monoclinic CsRbNa₂Cd₂O₄ in C2, +1.2% (001) biaxial strain; DFT-r2SCAN; electron band mass: 0.34 m0
wolframite-type scandium tantalate, +2.4% axial strain in the [010] direction; M06-HF; theoretical minimum direct band gap: 12.72 eV
trigonal Ge₇Si₂C₃ in P3m1; PET-OMAD-S (machine-learned potential); shear modulus (VRH average): 45.92 GPa; Young's modulus E in the Hill approximation: 119.5 GPa; C11: 147.2 GPa; C12: 52.71 GPa; C13: 79.80 GPa; C33: 212.4 GPa
LaAgInGa2 in Imm2; DFT-r2SCAN; D(E) averaged from about 0.2 eV below to about 0.2 eV above EF: 0.244 states/eV per atom
perovskite SrBiO₃, -1.5% (010) biaxial strain; DFT-HSE06; theoretical minimum direct band gap: 2.022 eV; median ħω of optical transitions: 5.746 eV
tetragonal ordered Hf₀.₅Ti₀.₅O₂ in P4̄2₁m, -0.5% (001) biaxial strain; DFT-PBEsol; a: 4.680 angstrom; lattice parameter c: 6.169 angstrom; volumetric mass density: 7.137 g/cm^3; mean nearest-neighbour distance: 1.968 angstrom; shortest Ti–neighbor distance in the first coordination shell: 1.943 angstrom; longest Ti bond length in the first coordination shell: 1.992 angstrom [observed: unstrained Hf0.5Ti0.5O2 (Pbcn): density 7.21 g/cm³]
GeBiSbSe₄, sheet; DFT-r2SCAN (remark: doubtful); CBM depth below vacuum: 5.61 eV
orthorhombic ReMoSe₄ in Cmm2; rev-vdW-DF2; E_form: -0.40 eV per atom
SnNi3S4 in P-43m; DFT-PBEsol; Poisson's ratio (Voigt–Reuss–Hill average): 0.295; polycrystalline longitudinal sound velocity: 4.328 km/s; transverse wave speed cT in a polycrystalline solid: 2.334 km/s; Debye characteristic temperature from elastic data: 305.5 K
SrCaMgH6 in P3m1; DFT-HSE06; theoretical Eg: 3.35 eV
orthorhombic chromium ditelluride (CrTe₂) in Pnnm, (001) biaxial strain, ε∥ = +1%, ε⊥ = 0; DFT-HSE06 (remark: not the ground state); maximum spin magnetic moment on a single atom: 3.112 μB
monoclinic Ag₂ZnSiSSe₃ in Cm; DFT-PBEsol; Debye characteristic temperature from elastic data: 224.4 K
monoclinic C₆H₁₁I₃N₂O in P2₁/c, at a pressure of 2 GPa; DFT (LDA); volume: 11.2 Å3/atom [observed: C6H11I3N2O (P21/c) at ambient pressure: volume 13.64 Å³/atom (150 K, diffraction)]
trigonal Mn₂FeNi₉ in P3̄m1; PET-OMat-S (machine-learned potential); bulk modulus K: 182 GPa
tetragonal Sc₂PdCu in P4/mmm; MS-PBEl; D(E) averaged from about 0.2 eV below to about 0.2 eV above EF: 0.645 states/eV per atom; mean Fermi speed: 5.448 10⁵ m/s
Sn3TiTeSe7 in Cm; HSE06+D3(BJ) (remark: doubtful); theoretical minimum direct band gap: 0.323 eV
CaMgLa2O5 in Immm; PBEsol+D3; theoretical Eg: 2.70 eV
Ba2MnO3 in P-3m1, at 8 GPa; optB86b-vdW; theoretical Eg: 0.23 eV
orthorhombic Sc₃BiTe₂ in Immm; PET-OMAD-S (machine-learned potential); E_form: -1.06 eV per atom
orthorhombic ScAgAlSn in Pmmm; SevenNet-l3i5 (machine-learned potential); bulk modulus K: 77 GPa
Rb2AsGeH in P21/m; rev-vdW-DF2; E_form: -0.32 eV per atom
C18H12N4 in P-1; optB88-vdW (remark: doubtful: it includes the strain energy of another functional's geometry); E_form: 0.04 eV per atom
orthorhombic Zr₂NbFe₂ in Immm; BEEF-vdW; E_form: -0.13 eV per atom
triclinic SnC₂N₂Se₂ in P1̄, at a pressure of 1 GPa; r²SCAN+rVV10 (remark: doubtful); hole eff. mass (directional harmonic avg.): 0.577 m0
orthorhombic Ti₃TaMn₄ in Fmmm; DFT-PBEsol; volume: 13.0 Å3/atom
InScN2 in Pmc21; DFT-PBEsol (remark: without LO-TO splitting); maximum zone-center phonon frequency (no LO-TO splitting): 598 cm^-1
IrPd2Ge4 in P-1; DFT-r2SCAN; D(E) averaged from about 0.2 eV below to about 0.2 eV above EF: 0.301 states/eV per atom
PrNi5 in P6/mmm, +2.4% biaxial strain in the (0001) plane, other dimensions held; DFT-PBEsol (remark: doubtful); magnetic moment per atom: 0.05 μB per atom
hexagonal Sc₃Ir₂Ag₃ in P6̄2m; DFT-HSE06; D(E) averaged from about 0.2 eV below to about 0.2 eV above EF: 0.375 states/eV per atom; shear modulus (VRH average): 46.20 GPa; Young's modulus E in the Hill approximation: 121.5 GPa; C11: 171.3 GPa; C12: 90.91 GPa; C13: 68.17 GPa
LaLuP2 in P4/mmm; PET-OMat-S (machine-learned potential); bulk modulus K: 77 GPa
rhombohedral In₂Al₅P₃As₄ in R3m, at a pressure of 4 GPa; EV93; electron band mass: 0.37 m0
silicon-II; DFT-r2SCAN; reflectance at 589 nm: 64.16 %; n at 589 nm: 3.572; n at 193 nm: 0.520; imaginary refractive index (193 nm): 2.901 [observed: Si (Fd-3m): refractive index 3.5 (mid-infrared)]